Computed values

compound & space group & case & method & remark & result & measured \\
\hline
In4Sb3Se & I-42m & In(Sb)^{0} center (site 1 of 2), 32-atom simulation cell & rMS-RPBEl & - & DOS within ~0.4 eV of E_F 0.204 states/eV per atom & - \\
(010)-oriented Co2PtNi4 surface & Imm2 & t_film = 7.0 Å & AM05 & doubtful: it includes the strain energy of another functional's geometry & γ_surf 2.85 J/m^2 & - \\
(001)-oriented NiAl12 surface & Im-3 & t_film = 11.2 Å & LDA & doubtful & DOS within ~0.2 eV of E_F 0.396 states/eV per atom & - \\
(110)-oriented LaGaSe2 surface & Cmcm & t_film = 8.2 Å & HSE06 & - & ionization potential (IP) 4.07 eV & - \\
NiTl2OsO6 & Fm-3m & In(Ni) center, 1-in-4 replacement & r2SCAN & not the ground state & a 7.991 Å; mean dopant-site bond length (CN = 6) 2.128 Å; ΔV_atom/V_atom 2.527 % & - \\
(0001)-oriented Rh2Cu2Zn3 surface & R-3m & t_film = 12.0 Å & r2SCAN & - & E_vac − E_F 4.63 eV & - \\
BaPdAlSi2 & I-4m2 & - & PBEsol & without LO-TO splitting & ω_max(Γ) 348 cm⁻¹ & - \\
(10-10)-oriented Co5Ni surface & P-62m & t_film = 11.1 Å & PBEsol & - & E_vac − E_F 4.53 eV & - \\
In5PAs4 & I4/mmm & - & MACE-MPA-0 (machine-learned potential) & - & K_0 66 GPa & - \\
AgCuIn4 & Fmmm & V(In)^{0} center (site 2 of 2), 24-atom simulation cell & PBEsol & - & DOS within ~0.4 eV of E_F 0.391 states/eV per atom & - \\
211 MAX phase Ti2AlC & - & - & r2SCAN & - & a 3.057 Å; c 13.72 Å & a = 3.06, c = 13.62 Å (H phase, Cr2AlC type) \\
Sn2PtS6 & C2/m & sheet, 1 layer & optB88-vdW & doubtful: it includes the strain energy of another functional's geometry & enthalpy of formation -0.47 eV per atom & - \\
(110)-oriented Ag2SiAs2 surface & I-42d & t_film = 14.4 Å & sX-LDA & - & calculated smallest direct gap 1.356 eV & - \\
Cu6MnO8 & I4/mmm & - & r2SCAN & - & DOS within ~0.4 eV of E_F 0.349 states/eV per atom; DOS spin polarization near E_F 6.95 %; maximum site-projected spin moment 3.982 μ_B & - \\
Ba5CaMg4 & P4/mmm & In substituting for Mg (site 2 of 2), 1 in 16 & WC & - & DOS within ~0.4 eV of E_F 0.958 states/eV per atom & - \\
LuScO3 & Pnma & (001) surface, 10.6 Å film & PBEsol & - & E_vac − E_CBM 2.33 eV & - \\
ScHfZn2 & P4/mmm & (110) surface, 4.6 Å film & r2SCAN & - & E_vac − E_F 3.70 eV & - \\
FeAlO4 & I4_1md & V(Al)^{0} center, 36-atom simulation cell & HSE06 & not the ground state & calculated E_gap (HOMO-LUMO) 0.000 eV; net μ_spin per cell 21 μ_B; maximum site-projected spin moment 2.480 μ_B & - \\
HfZr2S4Se2 & P-3m1 & - & r2SCAN+D3(BJ) & - & calculated largest spacing between adjacent energy levels near the Fermi level 0.871 eV; calculated E_gap (HOMO-LUMO) 0.871 eV & - \\
Hf2Zr2FeNiAs2 & Pm & - & r2SCAN & - & avg. distance from Hf to its 7 NNs 2.791 Å & - \\
(110)-oriented Rh4PtAl5 surface & P4/mmm & t_film = 4.2 Å & r2SCAN & - & E_vac − E_F 4.87 eV & - \\
NaAlSe2 & I-42d & - & r2SCAN & - & average volume per atom 26.2 Å^3/atom & NaAlSe2 (C2/c): volume = 24.88 Å³/atom (diffraction) \\
TaNb3Mo & P-1 & - & HISS+SOC & - & calculated electronic band gap 0.00 eV & - \\
4H-PbI2 & - & sheet, number of layers: 4 & HSE06@PBE & - & E_vac − E_CBM 3.68 eV & - \\
monoclinic Ga2S3 & - & - & HSE06 & - & a 11.35 Å; b-axis length 6.498 Å; c 7.075 Å & a = 11.121, b = 6.409, c = 7.012 Å (powder, synchrotron X-ray diffraction, on the paper's own axes) \\
(100)-oriented Cs2MgI4 surface & I4/mmm & t_film = 5.8 Å & HSE03 & doubtful: it includes the strain energy of another functional's geometry & γ_surf 0.07 J/m^2 & - \\
Sr4SSe3 & Cmmm & - & HSE06 & - & a 8.789 Å; b-axis length 12.43 Å; c 4.393 Å; ρ 4.287 g/cm^3; average nearest-neighbour interatomic distance 3.090 Å; avg. distance from Se to its 6 NNs 3.119 Å & - \\
Hf3Zn3N & Fd-3m & Ge substituting for Zn (6-fold site), 1 in 12 & PBEsol & - & DOS within ~0.4 eV of E_F 0.550 states/eV per atom & - \\
ZnS & P3m1 & W(Zn) center (site 3 of 8), 1-in-24 replacement & HSE06 & - & calculated largest spacing between adjacent energy levels near the Fermi level 1.976 eV; calculated E_gap (HOMO-LUMO) 0.823 eV & undoped ZnS (phase not stated): band gap = 3.66 eV (300 K, direct) \\
KZn4Bi3 & R-3m & - & HSE06 & - & calculated electronic band gap 0.00 eV & - \\
(110)-oriented GaAsO4 surface & C222_1 & t_film = 10.0 Å & PBEsol & - & calculated electronic band gap 3.02 eV & - \\
Sb2Se2Te & R3m & Re substituting for Sb (next to 6 Se), 12.5% Re & rVV10 & - & net μ_spin per cell 2 μ_B; maximum site-projected spin moment 1.134 μ_B & - \\